Relaxed structures from a DFT study of Ag on Ti's site in PbTiO3 (P4mm)

They can include metastable forms and reference structures, such as a clean host or a free molecule. Learned potentials proposed many of the starting structures, and made any amorphous part.

A periodic cell (AgO36Pb12Ti11, charge +1, net moment 2 μB), relaxed in DD-RSH-CAM with forces of up to 0.13 eV/Å left:
60
Lattice="7.6846 -3.8423 4.4826 3.8423 7.6846 -4.4826 -3.8423 7.6846 4.4826" pbc="T T T"
Pb 3.827 7.697 -4.281
O 3.813 5.704 -2.81
Ti 5.759 5.713 -2.356
O 1.93 1.914 -0.665
O 1.945 5.845 -0.658
O 5.775 5.735 -0.645
O 1.897 9.561 -0.59
Pb 3.832 3.815 0.02
Pb 7.654 3.843 0.128
Pb 0.008 7.626 0.143
Pb 3.808 7.623 0.116
Pb 3.916 11.509 0.131
Pb -0.036 3.796 0.188
Pb 7.631 7.687 0.205
Pb 0.036 11.554 0.153
O 3.978 1.895 1.486
O 1.913 3.976 1.489
O 1.946 -0.156 1.61
O -0.165 1.954 1.635
O 5.742 3.842 1.597
O 3.854 5.776 1.551
O 1.899 11.483 1.626
O 7.638 1.923 1.733
O 9.562 3.832 1.693
O 1.973 7.655 1.652
O -0.022 9.548 1.663
O 3.885 9.622 1.651
O 5.774 -0.028 1.758
O 7.606 5.742 1.764
O -0.024 5.789 1.764
O 5.749 7.67 1.787
Ag 1.939 1.936 1.997
Ti 9.57 1.936 2.121
Ti 1.972 5.726 2.134
Ti 5.676 5.671 2.148
Ti 1.95 9.577 2.079
Ti 5.725 1.972 2.172
Ti 9.531 5.734 2.182
Ti 5.736 9.561 2.237
O 2.19 5.527 3.839
O 1.983 9.579 3.776
O 5.678 -1.907 3.899
O 5.51 2.179 3.879
O 5.379 5.382 3.855
O -1.939 5.678 3.893
O 5.697 9.587 3.942
O 2.529 2.517 4.055
Pb -0.024 7.679 4.646
Pb 3.779 7.702 4.648
Pb 3.893 3.895 4.913
O 5.675 3.822 6.147
O 3.824 5.688 6.146
O 5.668 0.015 6.181
O 3.816 1.961 6.229
O 1.982 3.829 6.206
O 0.025 5.667 6.15
O 5.712 7.656 6.168
Ti 5.799 5.8 6.61
Ti 5.771 1.861 6.673
Ti 1.861 5.782 6.678

A periodic cell (AgO36Pb12Ti11, net moment 3 μB), relaxed in DD-RSH-CAM:
60
Lattice="7.6846 -3.8423 4.4826 3.8423 7.6846 -4.4826 -3.8423 7.6846 4.4826" pbc="T T T"
Pb 3.847 7.696 -4.371
O 3.836 5.723 -2.828
Ti 5.757 5.753 -2.333
O 1.924 1.918 -0.679
O 2.004 5.865 -0.654
O 5.721 5.826 -0.617
O 1.99 9.562 -0.621
O 5.457 9.278 -0.382
Pb -0.002 7.681 0.118
Pb -0.002 11.545 0.141
Pb 3.839 11.529 0.149
Pb -0.006 3.843 0.151
Pb 3.849 3.845 0.163
Pb 7.685 3.841 0.154
Pb 7.684 7.679 0.154
Pb 3.869 7.692 0.291
O 1.914 -0.138 1.573
O -0.135 1.927 1.565
O 3.99 1.913 1.631
O 1.941 3.997 1.627
O 1.96 7.709 1.63
O 5.804 -0.016 1.697
O 7.698 1.926 1.673
O 9.577 3.84 1.653
O 5.785 3.871 1.707
O -0.002 5.82 1.687
O 3.871 5.836 1.662
O 7.678 5.786 1.687
O 5.766 7.694 1.749
O 0.006 9.588 1.668
O 3.851 9.589 1.729
O 1.929 11.516 1.665
Ag 1.916 1.913 1.995
Ti 9.632 1.944 2.122
Ti 9.597 5.757 2.148
Ti 1.915 9.626 2.135
Ti 5.799 1.919 2.169
Ti 1.901 5.794 2.154
Ti 5.783 5.757 2.172
Ti 5.778 9.621 2.194
O 5.747 -1.908 3.834
O -1.914 5.728 3.824
O 1.932 9.607 3.837
O 5.787 1.921 3.884
O 5.754 5.735 3.882
O 1.923 5.785 3.866
O 5.783 9.622 3.904
Pb 0.008 7.694 4.639
Pb 3.835 7.689 4.638
Pb 3.858 3.86 4.663
O 5.735 3.843 6.12
O 3.84 5.733 6.125
O 5.748 0.018 6.159
O 3.823 1.923 6.169
O 1.92 3.822 6.169
O 0.009 5.728 6.17
O 5.756 7.682 6.156
Ti 5.763 1.917 6.605
Ti 1.911 5.767 6.614
Ti 5.769 5.768 6.585

A periodic cell (AgO36Pb12Ti11, charge +3), relaxed in DD-RSH-CAM with forces of up to 0.12 eV/Å left:
60
Lattice="7.6846 -3.8423 4.4826 3.8423 7.6846 -4.4826 -3.8423 7.6846 4.4826" pbc="T T T"
Pb 3.785 7.699 -4.341
O 3.835 5.715 -3.075
Ti 5.677 5.63 -2.472
O 2.415 2.373 -0.82
O 5.303 5.285 -0.782
O 2.301 5.454 -0.802
O 1.963 9.526 -0.634
Pb -0.035 3.842 0.146
Pb -0.012 7.632 0.085
Pb 3.822 7.624 0.149
Pb 3.876 3.839 0.176
Pb 7.638 3.849 0.159
O -0.003 9.557 1.403
O 1.881 11.495 1.43
O 3.889 1.975 1.5
O 2.035 3.881 1.477
O 3.843 5.705 1.537
O -0.033 1.983 1.648
O 5.653 3.822 1.595
O 1.919 -0.075 1.726
O 9.652 3.806 1.693
O 0.046 5.731 1.72
O 1.973 7.659 1.681
O 3.842 9.654 1.719
O 5.708 0.013 1.765
O 7.647 1.931 1.778
O 5.708 7.661 1.83
Ag 1.94 1.929 1.889
O 7.605 5.675 1.856
Ti 9.657 1.863 1.998
Ti 1.886 9.676 2
Ti 9.558 5.727 2.15
Ti 5.773 1.92 2.208
Ti 5.712 5.713 2.214
Ti 1.952 5.776 2.154
Ti -1.859 5.712 2.25
Ti 5.703 9.608 2.264
O 1.586 9.954 3.683
O 5.615 1.983 3.915
O 5.443 5.473 3.908
O 2.07 5.629 3.854
O 5.682 -1.835 4.016
O -1.787 5.743 3.952
O 5.643 9.63 3.97
O 2.562 2.502 4.289
Pb 7.745 7.717 4.342
Pb 0.184 3.797 4.603
Pb 3.765 7.638 4.617
Pb 3.807 0.248 4.711
Pb -0.012 7.652 4.667
Pb 3.811 3.88 5.086
O 5.737 7.661 5.905
O 5.719 0.017 6.226
O 5.715 3.838 6.156
O 3.835 5.731 6.183
O -0.037 5.701 6.276
O 1.948 3.906 6.44
O 3.879 1.92 6.471
Ti 5.908 5.892 6.485
Ti 1.795 5.805 6.795

A periodic cell (AgO36Pb12Ti11, charge +2, net moment 1 μB), relaxed in HSE06 with forces of up to 0.16 eV/Å left:
60
Lattice="7.6846 -3.8423 4.4826 3.8423 7.6846 -4.4826 -3.8423 7.6846 4.4826" pbc="T T T"
Pb 3.801 7.664 -4.353
O 3.833 5.727 -2.835
Ti 5.755 5.727 -2.357
O 1.961 1.938 -0.685
O 1.944 5.8 -0.653
O 5.766 5.732 -0.641
O 1.919 9.555 -0.596
Pb 3.834 3.827 -0.009
Pb -0.042 3.822 0.118
Pb 7.648 3.838 0.117
Pb 0.026 7.622 0.109
Pb 3.802 7.623 0.117
Pb 0.049 11.546 0.127
Pb 3.893 11.506 0.114
Pb 7.636 7.666 0.216
O 1.9 3.884 1.537
O 3.88 1.888 1.571
O 5.721 3.819 1.606
O 3.837 5.747 1.566
O 1.955 7.651 1.649
O -0.012 9.548 1.638
O 1.931 -0.054 1.66
O 5.761 -0.018 1.728
O -0.057 1.936 1.655
O 7.637 1.922 1.741
O 9.594 3.835 1.673
O -0.015 5.763 1.718
O 3.874 9.604 1.672
O 1.897 11.493 1.654
O 7.616 5.724 1.784
O 5.74 7.645 1.816
Ag 1.924 1.925 1.89
Ti 9.576 1.922 2.107
Ti 1.94 5.73 2.133
Ti 1.943 9.578 2.098
Ti 5.726 1.945 2.175
Ti 5.659 5.649 2.16
Ti 9.543 5.718 2.171
Ti 5.733 9.533 2.246
O 2.048 5.662 3.845
O 1.933 9.562 3.815
O 5.69 -1.903 3.895
O 5.581 2.071 3.895
O 5.367 5.355 3.883
O -1.892 5.678 3.925
O 5.704 9.608 3.963
O 2.447 2.636 4.073
Pb 0.004 7.67 4.585
Pb 3.777 7.693 4.612
Pb 3.92 3.861 4.951
O 0.011 5.695 6.144
O 3.814 5.684 6.138
O 5.725 7.664 6.144
O 5.711 -0.02 6.171
O 1.979 3.805 6.19
O 5.695 3.796 6.16
O 3.841 1.914 6.295
Ti 5.815 5.81 6.586
Ti 5.786 1.833 6.688
Ti 1.85 5.793 6.66

A periodic cell (AgO36Pb12Ti11, net moment 1 μB), relaxed in HSE06 with forces of up to 0.20 eV/Å left:
60
Lattice="7.6846 -3.8423 4.4826 3.8423 7.6846 -4.4826 -3.8423 7.6846 4.4826" pbc="T T T"
Pb 3.819 7.67 -4.415
O 3.849 5.755 -2.84
Ti 5.768 5.751 -2.339
O 1.926 1.92 -0.741
O 1.983 5.801 -0.657
O 5.742 5.765 -0.619
O 1.955 9.588 -0.619
O 5.735 9.57 -0.073
Pb -0.031 3.848 0.099
Pb 7.693 3.841 0.119
Pb 3.862 3.858 0.107
Pb 0.011 7.677 0.106
Pb 0.004 11.556 0.094
Pb 3.855 7.69 0.213
Pb 7.644 7.717 0.165
Pb 3.876 11.487 0.154
O 1.913 -0.048 1.638
O -0.049 1.928 1.625
O 0.007 9.59 1.623
O 5.778 0.003 1.667
O 3.887 1.907 1.655
O 7.684 1.929 1.673
O 5.76 3.842 1.678
O 9.606 3.849 1.652
O 1.924 3.895 1.652
O 0.01 5.776 1.668
O 3.844 5.778 1.664
O 7.681 5.752 1.712
O 1.937 7.681 1.661
O 1.906 11.528 1.683
O 5.765 7.645 1.798
O 3.805 9.607 1.782
Ag 1.917 1.921 1.904
Ti 5.776 1.921 2.143
Ti 9.627 1.935 2.102
Ti 9.593 5.763 2.148
Ti 5.764 9.614 2.135
Ti 5.762 5.746 2.18
Ti 1.911 5.771 2.153
Ti 1.908 9.619 2.154
O 5.779 -1.883 3.868
O 5.772 1.905 3.864
O 5.723 5.689 3.908
O -1.885 5.76 3.868
O 1.908 5.763 3.87
O 1.879 9.612 3.877
O 5.774 9.631 3.893
Pb 0.011 7.671 4.593
Pb 3.844 7.714 4.586
Pb 3.844 3.841 4.657
O 5.744 3.82 6.097
O 3.826 5.744 6.091
O 5.759 7.696 6.109
O 5.764 0.003 6.158
O 3.863 1.906 6.239
O 1.913 3.862 6.234
O 0.002 5.758 6.17
Ti 5.772 5.77 6.527
Ti 5.777 1.912 6.63
Ti 1.913 5.781 6.629

A periodic cell (AgO36Pb12Ti11, charge -1, net moment 2 μB), relaxed in HSE06:
60
Lattice="7.6846 -3.8423 4.4826 3.8423 7.6846 -4.4826 -3.8423 7.6846 4.4826" pbc="T T T"
Pb 3.842 7.688 -4.364
O 3.831 5.724 -2.837
Ti 5.757 5.743 -2.371
O 1.937 1.93 -0.719
O 1.926 5.782 -0.677
O 5.772 5.774 -0.64
O 1.926 9.606 -0.632
Pb 0.019 3.838 0.122
Pb 3.833 3.834 0.141
Pb 7.677 3.826 0.095
Pb 0.002 7.672 0.101
Pb 3.891 7.691 0.141
Pb -0.016 11.539 0.075
Pb 7.677 7.678 0.178
Pb 3.862 11.534 0.163
O 1.919 -0.145 1.579
O -0.148 1.924 1.583
O 3.984 1.926 1.598
O 7.683 1.904 1.635
O 9.564 3.833 1.647
O 1.925 3.989 1.6
O 7.666 5.788 1.632
O 1.921 7.695 1.636
O 0.002 9.606 1.618
O 1.938 11.511 1.602
O 5.778 -0.008 1.66
O 5.8 3.855 1.686
O -0.004 5.788 1.661
O 3.862 5.794 1.685
O 3.828 9.597 1.715
O 5.77 7.66 1.773
Ag 1.911 1.923 2.053
Ti 5.784 1.919 2.147
Ti 9.606 1.918 2.09
Ti 1.919 5.789 2.142
Ti 9.582 5.755 2.123
Ti 1.913 9.603 2.099
Ti 5.764 9.612 2.124
Ti 5.754 5.751 2.163
O -1.86 5.7 3.845
O 1.925 9.619 3.817
O 5.697 -1.86 3.85
O 5.758 1.907 3.879
O 5.774 5.731 3.889
O 1.908 5.754 3.872
O 5.75 9.614 3.877
O 1.983 1.863 4.384
Pb 3.811 3.812 4.629
Pb -0.011 7.708 4.603
Pb 3.838 7.695 4.58
O 5.716 0.017 6.118
O 5.76 3.834 6.128
O 0.012 5.712 6.111
O 3.829 5.753 6.133
O 5.747 7.681 6.099
O 3.86 1.94 6.236
O 1.925 3.866 6.232
Ti 5.762 5.763 6.539
Ti 5.78 1.92 6.609
Ti 1.918 5.783 6.612

A periodic cell (AgO36Pb12Ti11, charge +2, net moment 1 μB), relaxed in DD-RSH-CAM with forces of up to 0.20 eV/Å left:
60
Lattice="7.6846 -3.8423 4.4826 3.8423 7.6846 -4.4826 -3.8423 7.6846 4.4826" pbc="T T T"
Pb 3.789 7.654 -4.35
O 3.83 5.727 -2.835
Ti 5.75 5.726 -2.365
O 1.969 1.944 -0.7
O 5.755 5.729 -0.661
O 1.946 5.807 -0.662
O 1.921 9.547 -0.608
Pb 3.838 3.824 0.005
Pb -0.049 3.818 0.127
Pb 7.636 3.837 0.136
Pb 0.029 7.613 0.128
Pb 3.801 7.614 0.139
Pb 3.889 11.514 0.143
Pb 0.055 11.553 0.138
Pb 7.638 7.665 0.244
O 1.89 3.878 1.53
O 1.925 -0.064 1.628
O -0.073 1.932 1.625
O 3.87 1.881 1.57
O 5.712 3.818 1.612
O 3.836 5.742 1.57
O -0.003 9.555 1.641
O 1.903 11.495 1.643
O 5.755 -0.02 1.729
O 7.632 1.92 1.74
O 9.588 3.832 1.677
O -0.019 5.757 1.727
O 1.958 7.645 1.651
O 3.88 9.609 1.681
Ag 1.905 1.912 1.84
O 7.609 5.717 1.79
O 5.74 7.647 1.829
Ti 9.573 1.922 2.109
Ti 1.944 5.715 2.133
Ti 1.943 9.575 2.094
Ti 5.719 1.945 2.178
Ti 5.656 5.647 2.168
Ti 9.539 5.713 2.172
Ti 5.735 9.544 2.257
O 2.076 5.632 3.832
O 1.934 9.569 3.797
O 5.679 -1.909 3.885
O 5.579 2.076 3.882
O 5.357 5.348 3.878
O -1.901 5.669 3.906
O 2.554 2.66 4.049
O 5.707 9.616 3.962
Pb 0.002 7.672 4.601
Pb 3.768 7.704 4.635
Pb 3.94 3.904 4.976
O 0.008 5.696 6.142
O 3.82 5.695 6.147
O 5.729 7.669 6.149
O 5.7 -0.022 6.178
O 1.983 3.815 6.186
O 5.699 3.803 6.161
O 3.835 1.924 6.289
Ti 5.824 5.817 6.585
Ti 5.784 1.834 6.683
Ti 1.846 5.785 6.663

A periodic cell (AgO36Pb12Ti11, net moment 1 μB), relaxed in DD-RSH-CAM with forces of up to 0.12 eV/Å left:
60
Lattice="7.6846 -3.8423 4.4826 3.8423 7.6846 -4.4826 -3.8423 7.6846 4.4826" pbc="T T T"
Pb 3.819 7.669 -4.4
O 3.849 5.756 -2.833
Ti 5.769 5.751 -2.342
O 1.925 1.919 -0.755
O 1.972 5.789 -0.674
O 5.743 5.765 -0.635
O 1.954 9.592 -0.636
O 5.73 9.565 -0.068
Pb -0.032 3.849 0.11
Pb 7.694 3.844 0.14
Pb 3.863 3.865 0.127
Pb 0.016 7.676 0.127
Pb 0.008 11.558 0.114
Pb 3.842 7.677 0.227
Pb 7.652 7.712 0.185
Pb 3.868 11.497 0.177
O 1.914 -0.049 1.632
O -0.05 1.928 1.619
O 3.889 1.907 1.649
O 1.924 3.894 1.646
O 0.009 9.592 1.627
O 5.78 0.002 1.668
O 7.685 1.929 1.664
O 5.76 3.844 1.686
O 9.605 3.849 1.658
O 0.008 5.773 1.671
O 3.843 5.769 1.68
O 7.679 5.754 1.715
O 1.928 7.678 1.671
O 1.91 11.528 1.686
O 5.762 7.643 1.795
O 3.804 9.604 1.779
Ag 1.919 1.922 1.887
Ti 5.777 1.921 2.14
Ti 9.625 1.932 2.1
Ti 9.593 5.763 2.143
Ti 5.767 9.616 2.132
Ti 5.762 5.748 2.186
Ti 1.908 5.769 2.158
Ti 1.91 9.618 2.157
O 5.779 -1.887 3.848
O 5.78 1.902 3.848
O -1.891 5.759 3.847
O 5.725 5.69 3.903
O 1.903 5.767 3.861
O 1.878 9.61 3.867
O 5.782 9.638 3.875
Pb 0.011 7.672 4.604
Pb 3.842 7.712 4.604
Pb 3.86 3.856 4.67
O 5.746 3.822 6.1
O 3.829 5.748 6.093
O 5.762 7.698 6.103
O 5.764 0.002 6.152
O 3.862 1.907 6.225
O 1.913 3.861 6.222
O 0.001 5.759 6.168
Ti 5.775 5.772 6.526
Ti 5.776 1.912 6.623
Ti 1.913 5.779 6.622
